Computed values

[PBEsol] Ni3In2PBr [R3m], -2% biaxial strain in the (0001) plane: a-axis length = 5.254 Å, c lattice constant = 14.00 Å, density ρ = 7.692 g/cm³, average nearest-neighbor distance = 2.325 Å, shortest Br–neighbor distance in the first coordination shell = 2.361 Å, longest Br–X distance (X = first-shell neighbor) = 2.361 Å
[r²SCAN] PbCl2 (lead dichloride), 2D slab: ionization potential = 7.58 eV
[Buckingham (force field)] titanium(IV) oxide(B), biaxial ε_∥ = +0.8%, (001) plane: volume = 12.1 Å3/atom [observed: unstrained TiO2 (P42/mnm): volume 10.39 Å³/atom (300 K, diffraction)]
[PBEsol] orthorhombic HfWTi2O8 [Pmmm] (remark: doubtful): magnetic moment per atom = 0.07 μ_B/atom
[SevenNet-0 (machine-learned potential)] inverse spinel ferrosoferric oxide, biaxial ε_∥ = -1.6%, (001) plane: volume = 11.0 Å3/atom [observed: unstrained Fe3O4 (Fd-3m): volume 10.57 Å³/atom (diffraction)]
[r²SCAN] monoclinic TiVO4 [P2_1/c], -1.5% biaxial (001) strain at constant perpendicular cell length: average nearest-neighbor distance = 1.896 Å, shortest O–neighbor distance in the first coordination shell = 1.872 Å, longest O–X distance (X = first-shell neighbor) = 1.962 Å
[PBEsol] rhombohedral Mg2LaNi9 [R-3m], +1% biaxial (0001) strain at constant perpendicular cell length: mean density of states in a window of roughly ±0.4 eV centred on E_F = 1.038 states/eV per atom, max. atomic spin moment m_s = 0.288 Bohr magnetons, energy relative to the unstrained structure = 2.277 meV per atom, mean biaxial stress (tension positive) = 3.111 GPa
[non-SCC DFTB (tight binding)] 4H-SiC [P63mc], +1.5% biaxial strain in the (0001) plane: volume = 10.8 Å3/atom [observed: unstrained SiC (R3m): volume 10.35 Å³/atom (diffraction)]
[r²SCAN] orthorhombic WSnO4 [Pnna], biaxial ε_∥ = -1.2%, (010) plane: volume = 13.6 Å3/atom [observed: unstrained WSnO4 (Pnna): volume 13.65 Å³/atom (diffraction)]
[SevenNet-0+D3(BJ) (machine-learned potential)] scheelite-type hafnium germanate: lowest q = 0 optical phonon frequency ν_opt (minus sign if imaginary) = 124.3 1/cm
[rev-vdW-DF2] Ge2SbAlSe5 [P3m1]: a-axis length = 3.910 Å, c lattice constant = 15.89 Å, density ρ = 5.439 g/cm³, average nearest-neighbor distance = 2.712 Å, shortest Ge–neighbor distance in the first coordination shell = 2.745 Å, longest Ge–X distance (X = first-shell neighbor) = 2.862 Å
[PBE] orthorhombic ordered SnS0.5Se0.5 [Pmmn]: lowest q = 0 optical phonon frequency ν_opt (minus sign if imaginary) = -97.40 1/cm